Computed values

Compound  Symmetry  Method  E_f [eV per atom]  lab value
SrCaTiPtO6  I-4  DFT-LDA  -2.7  -
TiRu  Pnma  r2SCAN meta-GGA  -0.5  TiRu (Pm-3m): formation enthalpy -154 kJ/mol (by calorimetry)